Simulation summary

* tetragonal lutetium beryllium silicide LuBe₂Si₂ (I4/mmm): r²SCAN volume 14.2 Å³/atom
* cubic LiRh₂Ga intermetallic (Fm3̄m): r²SCAN volume 12.8 Å³/atom
* Zn2P2Se6 (C2/m): r2SCAN+rVV10 volume 23.0 Å³/atom
* trigonal barium tantalum niobium oxide BaTaNbO₆ (P3): r²SCAN volume 15.7 Å³/atom
* trigonal mercury zinc fluoride HgZn₂F₆ (P3̄1m): r²SCAN volume 13.2 Å³/atom
* monoclinic CaMg(TeO₃)₂ (P2₁/c): r²SCAN volume 13.6 Å³/atom
* Rb2TlPo6 (P4/mmm): r2SCAN+rVV10 volume 42.5 Å³/atom
* cubic Na₂PtIn intermetallic (F4̄3m): r²SCAN volume 19.6 Å³/atom
* orthorhombic niobium gallium nitride Nb₃GaN (Cmcm): r²SCAN volume 14.5 Å³/atom
* BaPb2P2 (P63/mmc): r2SCAN+rVV10 volume 33.1 Å³/atom
* hexagonal sodium beryllium antimonide NaBeSb (P6₃/mmc): r²SCAN volume 23.1 Å³/atom; vs experiment: volume 23.10 Å³/atom (diffraction)
* rhombohedral AuSb₇Te₂ (R3̄m): GGA-PBEsol volume 27.8 Å³/atom
* CsCdF3 (P63/mmc): r²SCAN volume 20.6 Å³/atom
* rock-salt CrS: r²SCAN volume 16.1 Å³/atom; vs experiment: CrS (P63/mmc): volume 14.81 Å³/atom (diffraction)
* rhombohedral sodium indium sulfide NaInS₂ (R3̄m): r²SCAN volume 21.0 Å³/atom; vs experiment: volume 20.76 Å³/atom (diffraction)
* SrMg2 (Fd-3m): r²SCAN volume 31.5 Å³/atom; vs experiment: SrMg2 (P63/mmc): volume 31.40 Å³/atom (diffraction)
* Ba2ZrTiS6 (I4/m): r2SCAN+rVV10 volume 23.4 Å³/atom
* orthorhombic La₂Lu₃Pd₂Ag₂ intermetallic (Cmmm): r²SCAN volume 25.3 Å³/atom
* L12 LaTl₃: r²SCAN volume 28.8 Å³/atom
* cinnabar-type HgTe: r2SCAN+D4 volume 31.5 Å³/atom; vs experiment: HgTe (F-43m): volume 33.70 Å³/atom (diffraction)
* monoclinic RbTeSe (Cm): r2SCAN+rVV10 volume 39.2 Å³/atom
* hexagonal actinium palladium germanide AcPdGe (P6̄m2): r²SCAN volume 24.9 Å³/atom
* monoclinic TlC₂O₂ (C2/m): r²SCAN volume 16.6 Å³/atom
* tetragonal ThCoIn₅ intermetallic (P4/mmm): r²SCAN volume 23.3 Å³/atom
* orthorhombic KNa₂PS₄ (Pmn2₁): r2SCAN+rVV10 volume 24.0 Å³/atom
* InAlTe3 (Cc): r²SCAN volume 34.9 Å³/atom
* FrHgSb (P63/mmc): optB86b-vdW volume 41.2 Å³/atom
* orthorhombic K₂TeS₂ (Cmc2₁): r2SCAN+rVV10 volume 28.7 Å³/atom
* α-BaSn(PO₄)₂: LDA volume 13.6 Å³/atom; vs experiment: volume 14.13 Å³/atom (293 K, diffraction)
* trigonal BiAsTe₂S (P3m1): r2SCAN+D4 volume 29.2 Å³/atom
* kyanite-type Al₂GeO₅ (P1̄): r²SCAN volume 9.7 Å³/atom
* ScRu3Si2 (P6/mmm): r²SCAN volume 15.4 Å³/atom